DFT results

Measurements on Ce6Si4S17 (P-1) find a volume of 23.41 Å³/atom (diffraction).
Q: What does revPBE+D3 give for Ce6Si4S17 in #2?
A: The volume is 22.4 Å³ per atom.

As measured, Na3PS4 (P-421c) has a highest zone-centre phonon of 570 cm⁻¹ (powder, 100 K, Raman).
Q: What does PBE give for t-sodium tetrathiophosphate (remark: without LO-TO splitting)?
A: The top zone-centre optical mode is 540 cm-1.